Calculated properties

- tetragonal Pd5Cu4 (101) surface [I4/mmm], slab thickness = 13.4 Å: DFT (PBEsol) workfunction 4.97 eV
- hexagonal NbPdSi (10-10) surface [P-62m], slab thickness = 14.8 Å: DFT (r2SCAN) workfunction 4.38 eV
- rock-salt indium monoselenide (001) surface [Fm-3m], slab thickness = 14.5 Å: TASK workfunction 3.98 eV [measured: InSe (R3m): work function = 4.5 eV ((001) face, XPS secondary-electron cutoff)]
- anticotunnite magnesium silicide (001) surface, slab thickness = 12.0 Å: optB86b-vdW workfunction 3.76 eV
- cubic BaIrGe (001) surface [P2_13], slab thickness = 10.1 Å: vdW-DF2 workfunction 3.15 eV
- Nb3WMo2, (010)-oriented film, ~8 Å thick ({100} of the parent tetragonal lattice): HISS workfunction 3.73 eV
- tetragonal YHfIr2 (110) surface [P4/mmm], slab thickness = 9.1 Å: DFT (r2SCAN) workfunction 3.91 eV
- tetragonal ScRu2P2 (100) surface [I4/mmm], slab thickness = 4.0 Å: HISS workfunction 4.87 eV
- MgNi5P2 [Immm], (010) surface, 15.9 Å film: DFT (PBEsol) workfunction 4.17 eV
- monoclinic TaSn3S4Se4 [Pm], 2D form, 3-layer: N12 (remark: doubtful) workfunction 5.21 eV
- CuIn, (10-10)-oriented film, thickness ≈ 11 Å, Au substituted for the outermost In: DFT (PBEsol) workfunction 4.73 eV
- hexagonal RhCu3Ga3 (0001) surface [P6_3/m], slab thickness = 6.2 Å: hybrid DFT (HSE06) workfunction 4.64 eV
- BaMg2Si2 [I4/mmm], (100) surface, 6.9 Å film: vdW-DF-cx workfunction 2.92 eV
- Co2CuSn4 [R-3m], (10-11) surface, 3.5 Å film: DFT (PBEsol) workfunction 4.31 eV
- hexagonal YNi2In (10-10) surface [P6_3/mmc], slab thickness = 3.8 Å: DFT (LDA) workfunction 3.38 eV
- NiAu5, (100) film, about 13 Å thick ({100} on the underlying tetragonal axes): hybrid DFT (HSE06) (remark: doubtful) workfunction 5.03 eV